Formula; Symmetry; Case; Theory; Computed largest Eg near the Fermi energy [eV]; Computed ε(lowest unoccupied) − ε(highest occupied) [eV]; lab value
ordered Sn0.25Si0.75O2; Cmmm, orthorhombic; neutral O vacancy (next to 3 Si), 24-atom cell; AM05; 1.914; 1.914; -
YNbO4; P2/c, monoclinic; neutral Y-on-Nb antisite, 24-atom cell; DFT-PBEsol; 3.529; 0.000; undoped YNbO4 (monoclinic fergusonite, C2/c): band gap 4.56 eV (powder, 300 K, diffuse reflectance)